Calculated properties

Ba2MgB6O12 (R-3m); evGW0 from r2SCAN; lowest direct quasiparticle bandgap at the evGW₀ level 9.11 eV
HgScBr3 (P-3, trigonal); r2SCAN+rVV10; net spin moment 0.00 μ_B/atom
LaAlF6 (Fm-3m); r2SCAN0; net spin moment 0.00 μ_B/atom
B14Se5 (C2); r2SCAN+rVV10; net spin moment 0.00 μ_B/atom
BeCr12GeO21 (R3, rhombohedral); r2SCAN+U (remark: the magnetic order is undecided); net spin moment 0.26 μ_B/atom
YbAgAs (P-62m, hexagonal); r²SCAN; net spin moment 0.00 μ_B/atom
CdSiP2 (cadmium silicon phosphide) (I-42d, tetragonal); PBE; crystal density 3.88 g/cm3; decomposition energy ΔEd (compound minus competing phases) -82 meV atom⁻¹; E_coh 3.29 eV per atom [measured: density 3.97 g/cm³ (298 K, pycnometry)]
RbMnOF (Cc, monoclinic); r²SCAN; largest atomic magnetic moment 3.75 μB; magnetic polarization J 0.00 T; energetic preference for ferromagnetism over the lowest-lying alternative ordering -109 meV per magnetic atom
Zr6MoSb2 (P-62m); r²SCAN; calculated energy band gap 0.00 eV
Lu12Ni2Sn2Si (I4/mmm, tetragonal), spin-paired calculation; r²SCAN; formation energy -0.42 eV per atom
CsKCr2Te4 (R-3m, rhombohedral); r²SCAN; mean atomic volume 31.3 Å³/atom
Li5AlSi2 (P-4m2, tetragonal); PBE; crystal density 1.71 g/cm3; E_coh 2.84 eV per atom
PdIn (Pm-3m, cubic); PBE; mean atomic volume 18.1 Å³/atom
AgCuS (silver copper sulfide) (Cmcm, orthorhombic); r²SCAN; high-frequency dielectric constant ε∞ (r2SCAN) 8.14
Cs2Fe2U3O13 (R-3m, rhombohedral); r2SCAN+U; largest atomic magnetic moment 3.64 μB; magnetic polarization J 0.00 T; energetic preference for ferromagnetism over the lowest-lying alternative ordering -134 meV per magnetic atom
URhSn (P-62m, hexagonal); r²SCAN; crystal density 11.89 g/cm3; decomposition energy ΔEd (compound minus competing phases) -78 meV atom⁻¹; E_coh 5.37 eV per atom; Fermi-level density of states 0.83 per eV per atom
TlScSe2 (P6_3/mmc, hexagonal); r²SCAN; calculated energy band gap 0.56 eV
AgFe2Cl7 (C2/c, monoclinic); r2SCAN+U+rVV10; largest atomic magnetic moment 3.98 μB; magnetic polarization J 0.00 T; energetic preference for ferromagnetism over the lowest-lying alternative ordering -95 meV per magnetic atom
KAlS2 (P-43m); r²SCAN; calculated minimum vertical gap between the valence and conduction bands 3.87 eV
LiOH (lithium hydroxide) (P4/nmm, tetragonal); rev-vdW-DF2; mean atomic volume 9.0 Å³/atom [measured: volume 9.08 Å³/atom (diffraction)]
double perovskite Ba2LuBiO6; r2SCAN+rVV10; crystal density 8.10 g/cm3; decomposition energy ΔEd (compound minus competing phases) -99 meV atom⁻¹; E_coh 5.58 eV per atom
CoSbTe (P2_1/c, monoclinic); r2SCAN+rVV10; crystal density 8.26 g/cm3; decomposition energy ΔEd (compound minus competing phases) -32 meV atom⁻¹; E_coh 3.63 eV per atom; Fermi-level density of states 0.21 per eV per atom [measured: CoSbTe (marcasite type, Pnnm): density 8.11 g/cm³ (298 K, X-ray density)]
LiCuO2 (R-3m, rhombohedral); r2SCAN+rVV10; net spin moment 0.00 μ_B/atom
delafossite LaCuO2 (R-3m, rhombohedral); PBEsol, at 300 K with vibrations; PBEsol volume at 300 K including vibrational effects 17.79 Å³/atom [measured: volume 18.10 Å³/atom (diffraction)]
sanbornite (barium disilicate); G0W0 with spin-orbit coupling; calculated energy band gap 7.99 eV
RbAgBr3 (C2/m); r2SCAN+rVV10; crystal density 4.74 g/cm3; E_coh 2.73 eV per atom; Fermi-level density of states 0.212 per eV per atom
TlBr (Cmcm); vdW-DF-cx; mean atomic volume 32.4 Å³/atom [measured: TlBr (Pm-3m): volume 31.52 Å³/atom (diffraction)]
LiMnO2 (lithium manganese(III) oxide) (R-3m, rhombohedral); PBE; largest atomic magnetic moment 1.72 μB; magnetic polarization J 0.00 T; magnitude of the spin polarisation P at the Fermi energy 0.0 % [measured: LiMnO2 (Pmmn): ordered moment 3.69 μB (for Mn, 11 K, neutron powder diffraction)]
MgPtGa2 (Cmcm, orthorhombic); r²SCAN; mean atomic volume 17.0 Å³/atom
Fe2As (diiron arsenide) (P4/nmm, tetragonal); r²SCAN; formation energy -0.03 eV per atom
LiGa2O3(OH) (Pm, monoclinic); r²SCAN; crystal density 4.87 g/cm3; E_coh 4.52 eV per atom
NaBaBi (F-43m, cubic); PBE; formation energy -0.72 eV per atom